DFT results

Task: estimate the PET-OMat-S (machine-learned potential) result for tetragonal In2Mn3Re3C2 (P4mm, no. 99) (remark: not the ground state).
Answer: V/N 13.6 Å³/atom

Task: estimate the PBE+U result for tetragonal Cr3Ca4O10 (I4/mmm, no. 139).
Answer: V/N 11.6 Å³/atom

Task: estimate the PET-OMat-S (machine-learned potential) result for monoclinic Cu3NaF7 (C2/c, no. 15) (ε_biax = -1.5% in the (010) plane).
Answer: V/N 12.4 Å³/atom
As measured, unstrained Cu3NaF7 (C2/c) has a volume of 12.06 Å³/atom (diffraction).

Q: What does GGA-PBE give for trigonal Ta5Ti3C4 (P3m1, no. 156) (ε_biax = -3% in the (0001) plane)?
A: The V/N is 13.0 Å³/atom.

Task: estimate the PBE+D3 result for monoclinic ZnCdMgO3 (Cm, no. 8).
Answer: V/N 13.5 Å³/atom

Task: estimate the GFN1-xTB (tight binding) result for trigonal ordered Ga0.5Al0.5P (P3m1, no. 156) (1.5 GPa).
Answer: V/N 21.5 Å³/atom

Q: What does LDA give for tetragonal Al5CuMoW (P4/mmm, no. 123) (ε_biax = -1.6% in the (001) plane)?
A: The V/N is 13.7 Å³/atom.

Q: What does CHGNet 0.3.0 (machine-learned potential) give for tetragonal Co2Fe (I4/mmm, no. 139) (remark: doubtful: it relaxed to a cell whose proportions differ from the given one's by over 8%)?
A: The V/N is 11.0 Å³/atom.

Q: What does PBE+D3 give for NaPb (P4/mmm)?
A: The V/N is 27.6 Å³/atom.
When NaPb (I41/acd) is measured, the volume is 31.04 Å³/atom (diffraction).

Q: What does PET-OMat-S (machine-learned potential) give for cubic boron arsenide (F-43m, no. 216)?
A: The V/N is 14.0 Å³/atom.
Measurements on BAs (F-43m) find a volume of 13.63 Å³/atom (diffraction).

Q: What does PET-OMAD-S (machine-learned potential) give for hexagonal ordered Ge0.5Si0.5C (P63mc, no. 186)?
A: The V/N is 11.1 Å³/atom.

Q: What does GGA-PBEsol give for monoclinic Bi2Ga2CaBa (P2/m, no. 10) (under uniaxial strain of -1.2% in the [100] direction)?
A: The V/N is 30.1 Å³/atom.

Q: What does Stillinger-Weber (force field) give for trigonal ordered HgS0.5Se0.5 (P3m1, no. 156) (ε_biax = -2% in the (0001) plane)?
A: The V/N is 26.0 Å³/atom.

Q: What does MACE-MPA-0 (machine-learned potential) give for monoclinic CrFeSiGe (P21, no. 4) (ε_biax = -0.5% in the (100) plane)?
A: The V/N is 12.4 Å³/atom.

Q: What does LDA give for Ga2Ru (P4/mmm)?
A: The V/N is 16.3 Å³/atom.

Q: What does GGA-PBEsol give for tetragonal Hg3Cu2Pt3 (P4mm, no. 99)?
A: The V/N is 16.2 Å³/atom.

Q: What does PET-OMat-S (machine-learned potential) give for rutile titanium dioxide (P42/mnm, no. 136) (ε_biax = +2.4% in the (001) plane)?
A: The V/N is 11.1 Å³/atom.
In experiments on unstrained TiO2 (P42/mnm), the volume is 10.39 Å³/atom (diffraction).

Q: What does RPBE give for orthorhombic Zn2MgSe3 (Imm2, no. 44)?
A: The V/N is 25.6 Å³/atom.

Task: estimate the LDA result for monoclinic VTa3O10 (Pm, no. 6) (ε_biax = +3.6% in the (001) plane).
Answer: V/N 13.6 Å³/atom

Q: What does GGA-PBE give for Ge3Si7 (Cm) (-0.8% uniaxial strain along [010])?
A: The V/N is 21.3 Å³/atom.

Q: What does GFN1-xTB (tight binding) give for tetragonal ordered Ge0.9Si0.1 (I-4m2, no. 119)?
A: The V/N is 24.1 Å³/atom.

Task: estimate the MACE-MPA-0 (machine-learned potential) result for orthorhombic Al2InAs2Sb (Imm2, no. 44) (under uniaxial strain of -2% in the [001] direction).
Answer: V/N 27.1 Å³/atom

Q: What does r²SCAN give for orthorhombic PdAg2O2 (Immm, no. 71) (4 GPa)?
A: The V/N is 13.2 Å³/atom.
When PdAg2O2 (Immm) at ambient pressure is measured, the volume is 13.56 Å³/atom (diffraction).

Task: estimate the GGA-PBEsol result for cubic lead zirconate.
Answer: V/N 14.1 Å³/atom
Experimentally, PbZrO3 (Pbam) has a volume of 14.25 Å³/atom (300 K, diffraction).

Q: What does GGA-PBE give for monoclinic ordered WGe0.5Si1.5 (Cm, no. 8) (ε_biax = -3.6% in the (001) plane)?
A: The V/N is 13.4 Å³/atom.

Task: estimate the GGA-PBEsol result for L10 CuNi (P4/mmm, no. 123) (ε_biax = -1.6% in the (001) plane).
Answer: V/N 10.7 Å³/atom

Task: estimate the GGA-PBEsol result for Ba2ScNbO6 (Pmm2) (-1.2% biaxial strain in the (010) plane).
Answer: V/N 13.7 Å³/atom

Task: estimate the GGA-PBE result for monoclinic ordered Sn0.5Si0.5O2 (P2, no. 3) (ε_biax = -1% in the (001) plane).
Answer: V/N 15.6 Å³/atom

Q: What does SevenNet-l3i5 (machine-learned potential) give for monoclinic Sn2GeSiO8 (Pm, no. 6) (ε_biax = -1.5% in the (001) plane)?
A: The V/N is 10.5 Å³/atom.

Q: What does r²SCAN give for orthorhombic ordered Hf0.25Zr0.75O2 (Pmm2, no. 25)?
A: The V/N is 11.2 Å³/atom.

Q: What does GGA-PBEsol give for rhombohedral Zr2SnPbO6 (R3m, no. 160)?
A: The V/N is 14.5 Å³/atom.

Task: estimate the GGA-PBEsol result for HfNbO4 (R-3m).
Answer: V/N 10.3 Å³/atom